rock-salt KCl; GGA-PBE; calculated minimum vertical band gap: 5.055 eV; vs experiment: band gap 8.68 eV (from Wannier series limit, n=1 and 2 lines, optical exciton series)
ScLi6Pb (space group R-3m, No. 166); LAK; density of states within about 0.2 eV of the Fermi energy: 0.655 states/eV per atom
VMoS4 (space group P-6m2, No. 187), +2% [1-100] uniaxial strain; rev-vdW-DF2; lattice parameter along the a axis: 3.208 Å; lattice constant c: 12.03 Å; ρ_calc: 4.314 g/cm³; nearest-neighbor distance averaged over all atoms: 2.380 Å; distance from vanadium to the closest atom in its first coordination shell: 2.353 Å; distance from V to its farthest first-shell neighbor: 2.369 Å
Nb2LiNaO6 (space group R3, No. 146), shear strain of +4.5% between the [0001] and [11-20] directions; GGA-PBE; E_strain: 1.531 meV per atom; shearing stress (τ): 0.885 GPa
Ni6PbO8 (space group I4/m); PBE+U; calculated band gap on the k-point mesh, which may exceed the true gap (0 if below 0.1 eV): 0.39 eV
PbMgSSe (space group R3m, No. 160); GGA-PBE (remark: without LO-TO splitting); maximum zone-center phonon frequency (no LO-TO splitting): 223 cm^-1
MoTiS3Se (space group P3m1, No. 156); GGA-PBE (remark: doubtful); density of states within about 0.2 eV of the Fermi energy: 0.184 states/eV per atom
Ga2InScO6 (space group R3, No. 146), (0001) biaxial strain, ε = +1.5%; GGA-PBEsol; electron effective mass: 0.29 m₀
B6Sb (space group R-3m, No. 166); GGA-PBE; cell volume per atom: 10.4 Å³ per atom
SnHfO4 (space group Cmmm, No. 65); LDA; lattice parameter along the a axis: 6.722 Å; cell parameter along the b axis: 6.773 Å; lattice constant c: 3.176 Å; ρ_calc: 8.298 g/cm³; nearest-neighbor distance averaged over all atoms: 2.058 Å
CaH2O2, 2D slab; GGA-PBEsol; E_vac − E_VBM: 4.67 eV
HfGeN2 (space group P4/mmm, No. 123); GGA-PBEsol; density of states within about 0.2 eV of the Fermi energy: 0.358 states/eV per atom; average Fermi velocity: 7.039 10⁵ m/s
Ti3HfO8 (space group C222, No. 21), (100) biaxial strain, ε = +1.5%; GFN1-xTB (tight binding); E_strain: 2.700 meV per atom; average in-plane stress (tensile positive): 2.707 GPa
Ge2SiN4 (space group I-42d), -2% biaxial strain in the (001) plane; GGA-PBEsol; out-of-plane strain normal to (001): 2.288 %
Pb2SbNbO6 (space group Amm2, No. 38), (001) biaxial strain, ε = +2.4%; GGA-PBEsol; cell volume per atom: 15.8 Å³ per atom
Ga3Ag3Se2STe3, 2D slab; GGA-PBEsol; nearest-neighbor distance averaged over all atoms: 2.501 Å; out-of-plane distance between the outermost atoms: 5.982 Å; lattice parameter along the a axis: 6.475 Å; mean Ag-site bond distance (CN = 4): 2.654 Å
CuCo (space group P3m1, No. 156), (0001) biaxial strain, ε = +0.75%; GGA-PBE; out-of-plane strain normal to (0001): -0.448 %
AlN (space group F-43m, No. 216); GGA-PBEsol; polycrystalline Poisson's ratio ν (Hill average): 0.247; empirically predicted hardness HV: 17.65 GPa; aggregate compressional wave velocity VP: 10.41 km s⁻¹; transverse elastic wave velocity in the polycrystal: 6.033 km s⁻¹; θD from elastic constants: 907.5 K; vs experiment: AlN (P63mc): Poisson's ratio 0.24 (ceramic), Knoop hardness 1200 kgf/mm² (ceramic, 100 g load), longitudinal speed of sound 10.45 km/s (ceramic, sintered, 4-6 um grains, 1-2% voids), Debye temperature 1150 K (298 K); AlN (wurtzite, P63mc): transverse speed of sound 6333 m/s
SnGeS4 (space group Cmmm, No. 65); PBE+D3(BJ) (remark: doubtful: it includes the strain energy of another functional's geometry); E_f: -0.23 eV per atom
NbCoNaO4 (space group P4322, No. 95); r²SCAN; magnetization M: 0.00 μB/atom
B1 GaAs; GFN1-xTB (tight binding); cell volume per atom: 19.6 Å³ per atom; vs experiment: GaAs (F-43m): volume 22.59 Å³/atom (diffraction)
FeNi (space group R-3m, No. 166); LDA; magnetization M: 1.43 μB/atom; vs experiment: Fe0.5Ni0.5 (alloy, Fm-3m): saturation moment per atom 1.69 μB (experimental value quoted from Swartzendruber et al.)
GaAl2Sb3 (space group P3m1), +2.4% biaxial strain in the (10-10) plane, other dimensions held; PET-OMAD-S+D3(BJ) (machine-learned potential); frequency of the lowest Γ-point optical mode (negative values denote imaginary frequencies): 44.62 cm^-1
I-AuBr (space group I41/amd), -1% biaxial strain in the (110) plane; HSE06@PBE; calculated energy gap: 2.31 eV